When YScSi2O7 (C2) is calculated with PET-OMAD-S (machine-learned potential), the cell volume per atom is 12 Å³ per atom.
We ran DFT (PBE) on a sheet of GaBCO and found that its wavenumber of the lowest-lying optical phonon at the Brillouin zone centre (negative if imaginary) is 117.6 cm-1.
When Cs2BrI (P4/mmm) is calculated with DFT (PBEsol), the electron band mass is 0.36 m₀.
We ran SevenNet-0+D3(BJ) (machine-learned potential) on ilmenite-type LN and found that its wavenumber of the lowest-lying optical phonon at the Brillouin zone centre (negative if imaginary) is 154.1 cm-1.
We ran WC on cubic potassium hexabromoosmate(IV) and found that its electronic density of states near the Fermi level (within about 0.2 eV) is 0.522 states/eV per atom, its spin polarization P close to the Fermi level is -95.73 % and its largest local spin magnetic moment μ_spin is 1.184 μ_B.
When Cd4SeTe3 (P3m1) is calculated with DFT (r2SCAN), the wavenumber of the lowest-lying optical phonon at the Brillouin zone centre (negative if imaginary) is 24.23 cm-1.
We ran DFT (r2SCAN) on YHg (Pm-3m) (-2% biaxial strain in the (001) plane) and found that its density is 9.578 g/cc, its average distance from each atom to its closest neighbor is 3.196 Å, its shortest bond length from Y to its first coordination sphere is 3.196 Å, its maximum distance from Y to its first-shell neighbors is 3.196 Å and its ε⊥ (normal to the (001) plane) is 2.636 %.
Experimentally, MgZn3O4 (alloy, P63mc) has a band gap of 3.83 eV (film, optical absorption). We ran HSE06@PBE on MgZn3O4 (P3m1) (-2.4% biaxial strain in the (0001) plane) and found that its calculated minimum direct band gap is 2.978 eV.
When a 2D form of TaAsBr is calculated with DFT (r2SCAN) (remark: doubtful), the workfunction is 4.0 eV.
When WP (Pnma) is measured, the Debye temperature is 472 K (single crystal, calorimetric, low-temperature specific heat). We ran DFT (r2SCAN) on tungsten phosphide (WP) (I41md) and found that its θD^el is 442.4 K.
Measurements on FeSi (P213) find a highest zone-centre phonon of 466 cm⁻¹ (cubic, single crystal, 20 K, infrared reflectivity with Kramers-Kronig analysis). When epsilon-FeSi (P213) is calculated with MACE-MPA-0 (machine-learned potential) (remark: without LO-TO splitting), the top zone-centre optical mode is 383 cm-1.
When Mg3B2O6 (Pnnm) (-1.5% biaxial strain in the (010) plane) is calculated with PET-MAD-S 1.6 (machine-learned potential), the strain energy Es is 4.379 meV atom⁻¹ and the mean biaxial stress (tension positive) is -5.146 GPa.
When CdFeC2O6 (R-3) (on the lattice of CaCdC2O6) is calculated with mBJ, the largest local spin magnetic moment μ_spin is 3.780 μ_B.
We ran MACE-MPA-0 (machine-learned potential) on TiMoRu3Ir3 (P4mm) and found that its wavenumber of the lowest-lying optical phonon at the Brillouin zone centre (negative if imaginary) is 99.75 cm-1.
We ran PET-OMAD-S (machine-learned potential) on HfRhSiP (P4/nmm) and found that its C11 is 137.4 GPa, its C12 is 291.2 GPa, its C13 is 98.77 GPa, its C33 is 229.6 GPa and its C44 is 101.6 GPa.
When Cd2Hg2STe3 (Pm) (-2.4% biaxial strain in the (100) plane) is calculated with PBE+D3(BJ), the cell volume per atom is 32 Å³ per atom.
When InGaAlP3 (P3m1) is calculated with DFT (PBEsol), the electron band mass is 0.12 m₀.
As measured, AlGa2N3 (alloy, P63mc) has a band gap of 4.09 eV (film, photoluminescence peak). When AlGa2N3 (Imm2) is calculated with PBE0@PBE, the calculated minimum direct band gap is 4.424 eV.
We ran RPBE on a 2D form of SnReS4 (remark: doubtful) and found that its electronic density of states near the Fermi level (within about 0.2 eV) is 0.170 states/eV per atom.
When AlBAsSb (R3m) is calculated with PET-OMAD-S (machine-learned potential) (remark: without LO-TO splitting), the top zone-centre optical mode is 594 cm-1.
We ran SevenNet-0 (machine-learned potential) on Co3NiSi8 (C2/m) (-0.5% biaxial strain in the (001) plane) and found that its strain energy Es is 0.143 meV atom⁻¹ and its mean biaxial stress (tension positive) is -0.317 GPa.
When lithium indium oxide (LiInO2) (P63/mmc) is calculated with DFT (PBEsol) (remark: doubtful), the harmonic mean of the directional hole effective masses is 1.772 m₀.
When AgAl3 (Pm-3m) is calculated with DFT (r2SCAN), the electronic density of states near the Fermi level (within about 0.2 eV) is 0.323 states/eV per atom and the average Fermi velocity is 13.73 10⁵ m/s.
We ran rSCAN on Ni3Zn3Pb2 (Pmm2) (on the lattice of Ni3Zn3Sn2) and found that its electronic density of states near the Fermi level (within about 0.2 eV) is 0.423 states/eV per atom.